{"compound": "hexagonal WO3", "space_group": "No. 185", "method": "PBE0", "mean atomic volume [Å³ per atom]": 15.0, "lab value": "WO3 (P21/c): volume 13.22 Å³/atom (diffraction)"}
{"compound": "monoclinic V2ZnO6", "space_group": "No. 12", "method": "DFT-r2SCAN", "mean atomic volume [Å³ per atom]": 11.9, "lab value": "V2ZnO6 (C2): volume 11.07 Å³/atom (diffraction)"}
{"compound": "Ba4TaN4", "space_group": "C2/c", "method": "DFT-r2SCAN", "mean atomic volume [Å³ per atom]": 22.6}
{"compound": "zincblende MgTe", "method": "DFT-r2SCAN", "mean atomic volume [Å³ per atom]": 33.8, "lab value": "MgTe (P63mc): volume 33.00 Å³/atom (diffraction)"}
{"compound": "tetragonal Ra3Ge4Se", "space_group": "No. 140", "method": "DFT-r2SCAN", "mean atomic volume [Å³ per atom]": 34.1}
{"compound": "orthorhombic Ga2Co3Mn3", "space_group": "No. 47", "method": "DFT-r2SCAN", "mean atomic volume [Å³ per atom]": 12.8}
{"compound": "orthorhombic ordered Rb0.5Na0.5AlSi", "space_group": "No. 51", "method": "DFT-r2SCAN", "mean atomic volume [Å³ per atom]": 25.2}
{"compound": "CoW3N6", "space_group": "Cm", "method": "DFT-r2SCAN", "mean atomic volume [Å³ per atom]": 10.6}
{"compound": "monoclinic Mg5In2Ga4O24P4", "space_group": "No. 12", "method": "DFT-r2SCAN", "mean atomic volume [Å³ per atom]": 10.9}
{"compound": "triclinic Zr16Hf4O37S", "space_group": "No. 1", "method": "DFT-r2SCAN", "mean atomic volume [Å³ per atom]": 12.1}
{"compound": "Cs2TiCl4", "space_group": "Pnma", "method": "r2SCAN+U", "mean atomic volume [Å³ per atom]": 36.2}
{"compound": "CrNb10VAsTe15", "space_group": "Pm", "method": "DFT-r2SCAN", "mean atomic volume [Å³ per atom]": 24.2}